Simulation summary

DFT (LDA) gives C6H8I4Hg2N2 [P-1] (at 8 GPa) a computed smallest direct gap of 1.223 eV.

MACE-MPA-0 (machine-learned potential) gives NiIn5 [Pmma] a formation energy of -0.04 eV/atom.

DFT-PBEsol gives Rb5LiSbAs [R3m] a volume of 38.3 Å³/atom.

MACE-MPA-0+D3(BJ) (machine-learned potential) gives As2Se3 [P-3m1] a volume of 23.1 Å³/atom. Experimentally, As2Se3 (P21/c) has a volume of 25.93 Å³/atom (diffraction).

DD-RSH-CAM gives α-CO [P213] (-1.2% uniaxial strain along [001]) an onset of strong absorption (10 per μm) of 13.16 eV, a reflectance at 589 nm of 1.515 %, a refractive index at 589 nm of 1.281, an extinction coefficient at 589 nm of 0.000, a refractive index at 193 nm of 1.311 and an extinction coefficient at 193 nm of 0.000. Measurements on CO (P213) find a refractive index of 1.3 (film, at 632.8 nm, 20 K, laser interferometry).

DFT (LDA) predicts that TiZnIn [P63/mmc] has a density of states within about 0.2 eV of the Fermi level of 0.526 states/eV per atom.

MS0 predicts that InGa4AlSb6 [Pmm2] (remark: doubtful: the gap is so narrow that the bands may be inverted) has a hole mass (harmonic mean over directions) of 0.057 m_e.

DFT-PBEsol gives Y4AuAsSe2 [P2/m] a formation energy of -1.52 eV/atom.